DFT results

optB88-vdW gives NiAs-type IrSn (P63/mmc) (+0.5% equibiaxial strain in (11-20)) a volume of 20.0 Å³/atom. When unstrained IrSn (P63/mmc) is measured, the volume is 19.05 Å³/atom (diffraction). r²SCAN+SOC predicts that intermetallic HfScAg8 (P4/m) has a volume of 17.7 Å³/atom. HISS gives intermetallic Hf2NbZn (P4/mmm) (remark: doubtful: it relaxed to a cell whose proportions differ from the given one's by over 8%) a volume of 19.5 Å³/atom. PBEsol gives Mo3WO12 (Pm) a volume of 14.0 Å³/atom. WC gives ordered Cs0.5Na0.5CdSb (P-3m1) a volume of 31.4 Å³/atom. SG4 gives Ge4RuP4 (P1) a volume of 17.7 Å³/atom. PET-OMat-S (machine-learned potential) predicts that antiperovskite Mn3HgN (remark: not the ground state) has a volume of 13.2 Å³/atom. HSE06 gives the silver indium tin antimonide Ag2In2SnSb (P-4m2) a volume of 25.3 Å³/atom. vdW-DF predicts that ordered In0.25Ga0.25Al0.5N (P-42m) (+2% equibiaxial strain in (001)) has a volume of 12.8 Å³/atom. HSE03 predicts that intermetallic Nb6PdGa (Pm-3) has a volume of 17.1 Å³/atom. PET-MAD-S 1.6+D3(BJ) (machine-learned potential) predicts that SiC2N4 (Pn-3m) has a volume of 20.7 Å³/atom. vdW-DF3-opt2 gives the iridium silicide Ir3Si2 (C2/m) a volume of 14.3 Å³/atom. PBEsol predicts that the hafnium zirconium lead oxide HfZr2PbO8 (I-42m) (at p = 10 GPa) has a volume of 11.0 Å³/atom. HSE06 predicts that intermetallic MgNi2Al (P4/mmm) (+2.25% axial strain in the [110] direction) has a volume of 12.8 Å³/atom. r²SCAN+D3(BJ) predicts that Se4O9 (R-3) (-2% equibiaxial strain in (0001)) has a volume of 12.2 Å³/atom. r²SCAN predicts that Zn3PI3 (Pm) (-3.6% axial strain in the [100] direction) has a volume of 29.4 Å³/atom.